First-principles data

Al1 Ru2 Ti1 (space group P4/mmm, No. 123), +1% uniaxial strain parallel to [001]
functional: SevenNet-0 (machine-learned potential)
remark: without LO-TO splitting
highest Γ-point phonon frequency: 331 cm⁻¹

Ge1 Li2 O6 Te1 (space group R3, No. 146), -1.5% (11-20) biaxial strain, out-of-plane dimension fixed
functional: PBE+D3(BJ)
calculated direct band gap: 2.027 eV
measured: unstrained Ge1 Li2 O6 Te1 (R3): band gap 4.65 eV (powder, diffuse reflectance)

ordered Hf0.25Zr0.75Se2 (space group R-3m, No. 166)
functional: SevenNet-0 (machine-learned potential)
atomic volume: 23.7 Å³/atom

Au1 Co2 (space group I4/mmm, No. 139)
functional: PBEsol
DOS within ~0.2 eV of E_F: 0.879 states/eV per atom
average band velocity magnitude at E_F: 3.413 10⁵ m/s
spin polarization near the Fermi level: -66.83 %
maximum spin magnetic moment on a single atom: 1.746 Bohr magnetons